β-RuP4 (P-1); CAM-B3LYP; cell volume per atom 15.7 A^3/atom; vs observed: volume 15.44 Å³/atom (diffraction)
HfAg2 (P6/mmm); r²SCAN; cell volume per atom 18.3 A^3/atom
WC-type MoP, (11-20) biaxial strain, ε = -2%; GGA-PBEsol; cell volume per atom 13.8 A^3/atom; vs observed: unstrained MoP (P-6m2): volume 14.35 Å³/atom (diffraction)
BaGa2MgZn (I-4m2), under uniaxial strain of +1% in the [110] direction; r²SCAN; cell volume per atom 23.8 A^3/atom
B1 AsIn; r²SCAN; cell volume per atom 22.9 A^3/atom; vs observed: AsIn (F-43m): volume 27.79 Å³/atom (diffraction)
AgBa4Ge4Zn3 (I-42m); PET-OMat-S (machine-learned potential); cell volume per atom 27.6 A^3/atom
Cd3Mg2S5 (R3m), (0001) biaxial strain, ε = -0.75%; GGA-PBEsol; cell volume per atom 23.6 A^3/atom
4H-ZnS (P63mc), -2.4% uniaxial strain along [11-20]; vdW-DF3-opt2; cell volume per atom 19.4 A^3/atom; vs observed: unstrained ZnS (4-layer polytype, P63mc): volume 19.81 Å³/atom (diffraction)